DFT results

Ba4ZnSn2WO12 in P4/mmm | DFT-r2SCAN | net moment: 0.00 μB per atom
YThTe4Cl in I4mm | r2SCAN+rVV10 | density: 6.99 g/cm³ | energy above competing phases: 140 meV/atom | cohesive energy: 4.57 eV/atom | states at Fermi level: 0.19 per eV per atom
Li2AcGa in Fm-3m | r2SCAN+rVV10 | energy of formation: -0.22 eV per atom
KHf2N3 in I4/mmm | DFT-PBE | density: 7.79 g/cm³ | energy above competing phases: -102 meV/atom | cohesive energy: 6.26 eV/atom
NaZnSb in Pnma | DFT-r2SCAN | volume: 23.4 Å³ per atom [experiment: NaZnSb (P4/nmm): volume 24.61 Å³/atom (diffraction)]
FeTe in Amm2 | DFT-r2SCAN | energy of formation: 0.06 eV per atom
anti-K2NiF4-type Ca4As2O | DFT-r2SCAN | static permittivity: 23.2
NaScCr2O8 in C2/m | DFT-r2SCAN | net moment: 0.00 μB per atom
Sn2SeI2 in P-3m1 | r2SCAN+rVV10 | density: 5.45 g/cm³ | energy above competing phases: 29 meV/atom | cohesive energy: 2.98 eV/atom
NaO2H in Cm | DFT-HSE06 | static permittivity: 6.8
Na2PtCl6 in R-3 | r2SCAN+rVV10 | density: 3.61 g/cm³ | cohesive energy: 3.17 eV/atom
WS4 in C2 | r2SCAN+D4 | hole mass in the heaviest direction: 19.14 mₑ | holes' distance to the next band at their edge: 0.35 eV | mean electron mass within the layers: 0.31 mₑ
K3SbBr6 in R-3 | r2SCAN+rVV10 | theoretical least direct gap: 3.37 eV
SrMgF4 in Cmc21 | DFT-r2SCAN | theoretical band gap: 7.73 eV
BaMg2F6 in P4/mmm | r2SCAN+rVV10 | energy of formation: -3.96 eV per atom
D022 TaPd3 in I4/mmm | DFT-r2SCAN | width of the clear window above the lowest plasmon: 0.00 eV | width of the hyperbolic range of photon energy: 0.00 eV | chroma C*: 5 | lightness L*: 78 | redness a*: 3 | yellowness b*: -3